Calculated properties

* Al3PAs2 (space group Imm2), neutral Al vacancy (next to 3 As and 1 P), 54-atom cell: HSE06 calculated largest spacing between adjacent energy levels near the Fermi level 0.772 eV, calculated highest occupied to lowest unoccupied eigenvalue gap 0.657 eV, total magnetization of the cell 3 μB, highest spin moment of any atom 0.314 μB
* Fe2CoNi (space group Pmmm), (110) surface, 4.0 Å film: PBEsol avg. NN distance rNN 2.330 Å, slab thickness between the outermost nuclei 2.192 Å, shortest interatomic distance 2.315 Å
* trigonal Nb1 W2 (space group P-3m1, No. 164), (10-10) facet, 15.6 Å film: rVV10 WF 4.47 eV
* rhombohedral Cl1 H1 Li2 (space group R-3m, No. 166): r2SCAN volume 13.2 Å³ per atom
* monoclinic Ni1 Ru1 Si2 (space group P21, No. 4), (100) facet, 4.6 Å film: r2SCAN specific surface energy 2.51 J m⁻²
* orthorhombic O4 Ti1 W1 (space group Pmma, No. 51), (100) facet, 3.9 Å film: r2SCAN density of states within about 0.2 eV of the Fermi energy 0.152 states/eV per atom
* orthorhombic Ge1 O8 Si1 Sn2 (space group Imm2, No. 44): PBE mean electronic dielectric constant ε∞ 4.402, long-wavelength index of refraction (isotropic average) 2.098
* trigonal ordered In0.5Ga0.5Sb (space group P3m1, No. 156): PET-OMAD-S (machine-learned potential) compression modulus 44 GPa
* HfZrCu (space group I4mm), (100) surface, 6.3 Å film: PBEsol specific surface energy 2.16 J m⁻²
* NbMoCN (space group P3m1), Sb substituting for Nb, 1 in 9: PBEsol density of states within about 0.4 eV of the Fermi energy 0.344 states/eV per atom
* orthorhombic molybdenum digermanide (MoGe2) (space group Pnma, No. 62): PBE ΔEf -0.15 eV per atom
* monoclinic Al4 As7 Ga3 (space group Cm, No. 8), neutral vacancy on the arsenic sublattice (V(As)) (site 1 of 7), 42-atom cell, from the pure elements: LDA (remark: doubtful: it includes the strain energy of another functional's geometry) defect formation energy 4.12 eV
* trigonal Ge1 Mg4 O8 Si1 (space group P3m1, No. 156), neutral vacancy on the magnesium sublattice (V(Mg)) (site 2 of 2), 28-atom cell: r2SCAN average outward relaxation of the first-neighbor shell around the defect 0.072 Å, maximum displacement of a host atom from its unrelaxed position 0.082 Å
* hexagonal indium monotelluride (InTe) (space group P63/mmc, No. 194), two-dimensional structure, 1 layer: LDA calculated bandgap 1.41 eV [experimental value: InTe (P63/mmc): band gap 1.8 eV (film, 2 layers, scanning tunnelling spectroscopy)]
* rocksalt yttrium monosulfide (space group Fm-3m, No. 225): PBE density of states within about 0.2 eV of the Fermi energy 0.465 states/eV per atom, Fermi-surface average of vF 8.564 10⁵ m/s
* rhombohedral ordered Ta0.5Nb0.5C (space group R-3m, No. 166), (11-20) facet, 7.9 Å film: PBE avg. NN distance rNN 2.153 Å, slab thickness between the outermost nuclei 6.339 Å, shortest interatomic distance 2.082 Å
* rhombohedral nickel monoaluminide (NiAl) (space group R-3m, No. 166), (11-20) facet, 5.5 Å film: LDA (remark: doubtful) density of states within about 0.2 eV of the Fermi energy 0.575 states/eV per atom
* monoclinic B2 Fe1 Ni1 (space group P21/m, No. 11), (010) facet, 4.5 Å film: PET-MAD-S 1.6 (machine-learned potential) specific surface energy 2.98 J m⁻²
* SnF2 (space group P41212), In substituting for Sn, 1 in 8: PBEsol total magnetization of the cell 1 μB, highest spin moment of any atom 0.529 μB
* MgHfN2 (space group I-42d), (110) surface, 6.9 Å film: HSE06@PBE IP 4.59 eV
* NdLaTe6 (space group Amm2), sheet, 2 layers: PBE+D3(BJ) (remark: doubtful) cleaving energy 0.60 J m⁻²
* ferroelectric LiNbO3 (space group R3c), (11-20) surface, 10.3 Å film: HSE06@PBE conduction band minimum below the vacuum level 3.09 eV [experimental value: LiNbO3 (R3c): electron affinity 1.5 eV]
* theta-Al2Cu (space group I4/mcm, No. 140), silver substituting for copper (Ag(Cu)), 1 in 8: r2SCAN density of states within about 0.4 eV of the Fermi energy 0.328 states/eV per atom
* trigonal Ba1 O9 Sn1 Sr2 Ti2 (space group P3m1, No. 156), neutral titanium antisite on the strontium site (Ti(Sr)) (site 1 of 2), 30-atom cell, from the pure elements: SCAN (remark: doubtful: it includes the strain energy of another functional's geometry) defect formation energy 3.19 eV
* hexagonal Co1 Re3 (space group P63/mmc, No. 194): PET-OMat-S (machine-learned potential) volume 13.8 Å³ per atom
* orthorhombic Ba1 Hf1 O6 Sr1 Ti1 (space group Pmmm, No. 47): PBE average bond length from Hf to its 5 closest atoms 2.070 Å
* WC-type niobium nitride (space group P-6m2, No. 187), neutral interstitial carbon atom (C(i)), 36-atom cell: rSCAN density of states within about 0.4 eV of the Fermi energy 0.138 states/eV per atom
* tetragonal O6 Sr2 Ti1 Zr1 (space group P4mm, No. 99): GW (G₀W₀@PBEsol) calculated bandgap 4.40 eV
* orthorhombic Li1 N3 Si2 (space group Cmc21, No. 36), neutral interstitial hydrogen atom (H(i)), 36-atom cell, from the pure elements: LDA (remark: doubtful: it includes the strain energy of another functional's geometry) defect formation energy 2.81 eV
* rhombohedral ordered InP0.4As0.6 (space group R3m, No. 160), (11-20) facet, 8.5 Å film: PBEsol conduction band minimum below the vacuum level 4.03 eV
* KLaTiO4 (space group P4/nmm), (100) surface, 9.5 Å film: r2SCAN conduction band minimum below the vacuum level 1.76 eV
* MoPt2-type VPt2 (space group Immm): PBEsol density of states within about 0.2 eV of the Fermi energy 0.716 states/eV per atom, Fermi-surface average of vF 4.464 10⁵ m/s